First-principles data

| crystal | symmetry | functional | remark | magnetic moment per atom [μB per atom] | observed |
|---|---|---|---|---|---|
| SrAuSi3 | I4mm | DFT (PBE) | - | 0.00 | - |
| Mn2PN4 | Fd-3m, cubic | r2SCAN meta-GGA | - | 0.72 | - |
| lithium magnesium nitride | F-43m, cubic | HSE06 hybrid DFT | - | 0.00 | - |
| Li3EuSb2 | P-3m1 | r2SCAN+rVV10 | - | 0.00 | - |
| Fe3F8·2H2O | C2/m, monoclinic | r2SCAN+U | the magnetic order is undecided | 0.24 | - |
| CaGeN2 | R-3m, rhombohedral | r2SCAN meta-GGA | - | 0.00 | - |
| Sc2ZnSi2 | P4/mbm | r2SCAN meta-GGA | - | 0.00 | - |
| manganese oxyhydroxide | P2_12_12_1, orthorhombic | r2SCAN+U | - | 1.00 | - |
| BaSrAuN | Cmcm | r2SCAN+rVV10 | - | 0.00 | - |
| CrCs2Se2 | Ibam, orthorhombic | r2SCAN meta-GGA | - | 0.00 | - |
| Ga6Fe4Mn2Ti | Immm, orthorhombic | r2SCAN meta-GGA | - | 1.00 | - |
| α-BiB3O6 | C2 | HSE06 hybrid DFT | - | 0.00 | - |
| cubic perovskite MgCsH3 | - | r2SCAN meta-GGA | - | 0.00 | - |
| MnCoP | Pnma | DFT (PBE) | - | 0.99 | saturation moment per atom 1.01 μB (powder, magnetization) |
| tetragonal bismuth oxyiodide | - | r2SCAN+D3 | - | 0.00 | - |
| Ir7Lu4Si6 | Im-3m, cubic | r2SCAN meta-GGA | - | 0.00 | - |